DFT results

We ran r2SCAN meta-GGA on V4Mn3Mo (Im-3m) (remark: doubtful) and found that its density is 7.071 g/cc, its mean distance to the closest neighbouring atom is 2.607 Å, its unit-cell parameter a is 6.020 Å, its average distance between Mo and its 8 nearest neighbours is 2.607 Å and its average distance between Mn and its 8 nearest neighbours is 2.607 Å.
We ran r2SCAN meta-GGA on AgK4Cl5(100) (I4) (14.3-Å-thick slab) and found that its ionization potential (IP) is 5.35 eV.
We ran GGA-PBEsol on Ga10PdLa2(101) (I4/mmm) (8.6-Å-thick slab) and found that its electron work function is 4.16 eV.
Measurements on undoped Lu2Si2O7 (C2/m) find an optical gap of 7.15 eV (10 K, exciton peak in synchrotron VUV luminescence excitation). When a Ge_Si center in C-type Lu2Si2O7 (sublattice concentration 1/8) is calculated with HSE06 hybrid DFT, the theoretical largest eigenvalue gap in the neighborhood of the Fermi level is 6.398 eV and the theoretical E_LUMO − E_HOMO is 6.398 eV.
We ran r2SCAN meta-GGA on RhCoNb6 (Pm-3) and found that its unit-cell parameter a is 5.104 Å, its density is 8.982 g/cc, its mean distance to the closest neighbouring atom is 2.614 Å and its average distance between Nb and its 14 nearest neighbours is 2.966 Å.
We ran r2SCAN meta-GGA on a neutral B_i center in MgB (R-3m) (supercell of 52 atoms) and found that its maximum atomic displacement in the host lattice is 0.042 Å.
We ran r2SCAN meta-GGA on Zn substituting for Al in Y3AlC (Pm-3m) (1 in 8) and found that its substitution energy is 1.03 eV.
When K2Na2Ag2SbBi (Pm) is calculated with BEEF-vdW, the directional harmonic mean hole mass ⟨1/mh*⟩⁻¹ is 0.695 m_0 and the mixing energy relative to Na4Ag2SbBi and K4Ag2SbBi in the Amm2 structure is 29.89 meV per atom.
We ran HSE06 hybrid DFT on Bi3Ba(111) (Pm-3m) (5.8-Å-thick slab) (remark: doubtful: it includes the strain energy of another functional's geometry) and found that its specific surface energy is 0.29 J/m².
In the lab, undoped ZnS0.5Te0.5 (alloy) shows a band gap of 2.36 eV. When P substituting for S (site 1 of 2) in Zn2STe (R3m) (1 in 8) is calculated with GGA-PBEsol, the theoretical largest eigenvalue gap in the neighborhood of the Fermi level is 0.552 eV and the theoretical E_LUMO − E_HOMO is 0.000 eV.
We ran r2SCAN meta-GGA on Al8P7As (Amm2) and found that its unit-cell parameter a is 3.892 Å, its lattice parameter b is 7.783 Å and its c lattice constant is 22.00 Å.
When an Au_Zn center in ZnLaSi (P-6m2) (sublattice concentration 1/8) is calculated with DFT-LDA (remark: doubtful: it includes the strain energy of another functional's geometry), the substitution energy is -0.57 eV.
When ScAcTeO6(11-20) (P312) (8.0-Å-thick slab) is calculated with HSE06 hybrid DFT, the specific surface energy is 1.29 J/m².
When a neutral Ag vacancy (5-fold site) in LaAg2Al2 (P4/nmm) (40-atom cell) is calculated with HSE12s, the DOS within ~0.4 eV of EF is 0.502 states/eV per atom.
When TiSnAg2S4 (Pmn2_1) is calculated with r2SCAN+D3(BJ), the theoretical lowest direct band-gap energy E_dir is 1.435 eV.
We ran HSE06 hybrid DFT on Ti2Ge(101) (P4/nmm) (9.7-Å-thick slab) (remark: doubtful: it includes the strain energy of another functional's geometry) and found that its specific surface energy is 2.39 J/m².
We ran optB86b-vdW on SrSiV2O8(10-10) (P-3) (9.2-Å-thick slab) and found that its ionization potential (IP) is 8.50 eV.
When the (100) surface of IrRh3 (I4/mmm) (7.6 Å film) is calculated with MS-B86bl, the electron work function is 5.14 eV.
We ran GAM on the (001) surface of Ta3Zn2N (P4132) (5.2 Å film) and found that its electron work function is 3.78 eV.
We ran r2SCAN meta-GGA on a neutral Ga_Ti center in GaMo2TiC2 (P6_3/mmc) (supercell of 48 atoms) and found that its DOS within ~0.4 eV of EF is 0.423 states/eV per atom.
We ran HSE06 hybrid DFT on Al3Ru6Ta2Ti (P-3m1) and found that its DOS within ~0.4 eV of EF is 0.384 states/eV per atom.
When a Bi_Si center (next to 3 C and 1 Ge) in SnSi3C2Ge2 (P3m1) (sublattice concentration 1/12) is calculated with r2SCAN meta-GGA, the substitution energy is 0.42 eV.
We ran TASK on Zn3CdSe3Te (R3m) and found that its directional harmonic mean hole mass ⟨1/mh*⟩⁻¹ is 0.353 m_0.
When InAuSb(110) (F-43m) (4.7-Å-thick slab) is calculated with GGA-PBEsol, the electron work function is 4.47 eV.
As measured, undoped Ta4Ba5O15 (hexagonal layered perovskite, P-3m1) has an optical gap of 3.97 eV (powder, 298 K, UV-vis diffuse reflectance). When a Sc_Ta center (3-fold site) in Ta4Ba5O15 (P-3m1) (sublattice concentration 1/4) is calculated with DD-r2SCANH, the theoretical largest eigenvalue gap in the neighborhood of the Fermi level is 1.772 eV, the theoretical E_LUMO − E_HOMO is 1.490 eV, the total magnetic moment per cell is 2 μB and the largest atomic spin magnetic moment is 0.658 μB.
When PtCo2W (I-4m2) is calculated with r2SCAN+rVV10, the DOS within ~0.2 eV of EF is 0.540 states/eV per atom, the average Fermi velocity is 3.144 10⁵ m/s, the spin polarisation of the electronic states near the Fermi level is 19.26 % and the largest atomic spin magnetic moment is 1.661 μB.
We ran rev-vdW-DF2 on a neutral Cu_Sn center (site 1 of 3) in Sn4Cu3AgCa2 (P-4m2) (30-atom simulation cell, with respect to the elemental phases) (remark: doubtful: it includes the strain energy of another functional's geometry) and found that its energy of formation is 0.20 eV.
When a neutral As_i center in PtNaRbAs2 (C2/c) (30-atom simulation cell, with respect to the elemental phases) is calculated with r2SCAN+D3(BJ), the energy of formation is 1.01 eV.
We ran HSE06+D3 on a two-dimensional (2D) nanosheet of HfTeSe4 (C2/m) (number of layers: 3) and found that its ionization potential (IP) is 5.73 eV.
When InPd2Sb (P2_1/c) is calculated with r2SCAN meta-GGA, the minimum atomic pair distance r_min is 2.651 Å.
We ran r2SCAN meta-GGA on a sheet of NbS2 (R3m) (1 layer) and found that its electron work function is 5.42 eV.
When a Nb_W center in WSi4C5 (R3m) (sublattice concentration 1/4) is calculated with HSE06 hybrid DFT, the DOS within ~0.4 eV of EF is 0.146 states/eV per atom.